Simulation summary

Formula, Space group, Case, Method, Remark, Result, experiment
rock-salt CaS, Fm-3m, -1.2% biaxial strain in the (111) plane, mBJ, doubtful, "calculated direct gap Eg,dir 0.498 eV", unstrained CaS (Fm-3m): smallest direct gap 5.3 eV
BaCaZr2O6, P4/mmm, started as P4/mmm (form 2), SevenNet-0 (machine-learned potential), -, "E − E(P4/mmm, form 1) -4.59 meV/atom", -
MoTiS4, #187, uniaxial strain ε = -0.5% along [1-100], GFN1-xTB (tight binding), doubtful: it relaxed to a cell whose proportions differ from the given one's by over 8%, E_strained − E_unstrained 0.148 meV/atom; axial stress under uniaxial loading (tensile positive) -0.606 GPa, -
HgC2Se2, #7, -, RPBE, doubtful: it includes the strain energy of another functional's geometry, formation energy per atom 0.57 eV/atom, -
Sb2SSeI2, P21/m, -, DFT (r2SCAN), -, orientationally averaged effective hole mass (harmonic average) 1.278 m_e, -
ZnMnO2, #156, "(0001) in-plane biaxial strain of +3%, no out-of-plane cell relaxation", DFT-PBE, -, magnetization M 1.24 μB per atom, -
Zr3Si3N8, P-6, -, MACE-MPA-0+D3(BJ) (machine-learned potential), -, formation energy per atom -1.18 eV/atom, -
SnCs2GeCl6, #6, -, AM05, -, volume 34.1 Å³ per atom, -
In3Ga2AlP6, Cm, "+2% uniaxial strain along [100], other dimensions held", DFT-PBEsol, -, orientationally averaged effective hole mass (harmonic average) 0.183 m_e; E_strained − E_unstrained 3.901 meV/atom; axial stress under uniaxial loading (tensile positive) 2.798 GPa, -
BAlAs2, #164, -, DFT-PBEsol, -, electronic DOS in a window of about ±0.2 eV centered on the Fermi energy 0.424 states/eV per atom; average band velocity magnitude at EF 8.676 10⁵ m/s, -
FePI, #31, uniaxial strain ε = +1% along [010], GW (G0W0 from PBE), -, "calculated direct gap Eg,dir 0.786 eV", -
Heusler Co2FeGe, -, at 7.5 GPa, DFT (LDA), -, magnetization M 1.29 μB per atom, "Co2FeGe (Fm-3m) at ambient pressure: saturation moment per atom 1.498 μB (polycrystal, saturation magnetization)"